Computed values

GGA-PBEsol run on orthorhombic ordered Ta0.5Nb0.5MoAl6 (space group Pmmm), biaxially strained by +1.5% in the (001) plane finished: volume = 15.6 Å³/atom
GGA-PBEsol run on MnPdTe2 (space group P-3m1), -1.5% uniaxial strain along [0001], other dimensions held finished: net moment = 0.87 μB/atom
Stillinger-Weber (force field) run on trigonal Cd5HgS2Se4 (space group P3m1), biaxially strained by +1.6% in the (0001) plane finished: energy relative to the unstrained cell = 4.959 meV/atom, mean in-plane stress, positive in tension = 1.813 GPa
PBE+D3(BJ) run on hexagonal MoN (space group P63/mmc) finished: density of states within about 0.2 eV of the Fermi level = 0.380 states/eV per atom, energy relative to the P63mc structure = 10.11 meV/atom
GGA-PBEsol run on InAlPSb (space group Pmm2) finished: density = 4.533 g/cm³, mean distance to the nearest neighbour = 2.522 Å, lattice constant a = 4.203 Å, lattice constant b = 4.271 Å, lattice constant c = 6.010 Å, mean distance from the Al site to its 4 nearest neighbours = 2.535 Å
LDA run on CdPbAs2 (space group P-4m2), at 4 GPa finished: calculated band gap = 0.00 eV
rev-vdW-DF2 run on trigonal Ge2Sc2Te5 (space group P-3m1) finished: volume = 28.5 Å³/atom
revPBE run on TaNb3 (space group Fm-3m) finished: density of states within about 0.2 eV of the Fermi level = 1.506 states/eV per atom, mean Fermi velocity = 5.146 10⁵ m/s
LDA run on monoclinic GePdPt3Si3 (space group Pm), +1% [100] uniaxial strain finished: longest distance from Pt to its first shell of neighbours = 2.975 Å, mean transverse strain = -0.362 %
LDA run on InScAl2N4 (space group P3m1) finished: mean electron mass = 0.27 m_e
GGA-PBE run on AuAgSn3 (space group C2) finished: density of states within about 0.2 eV of the Fermi level = 0.374 states/eV per atom
GW (G0W0@PBE) run on orthorhombic ordered Ti0.5Zr0.5O2 (space group Cmmm) finished: calculated band gap = 3.57 eV; vs measured: Ti0.5Zr0.5O2 (alloy, Pbcn): band gap 3.65 eV (diffuse reflectance at room temperature)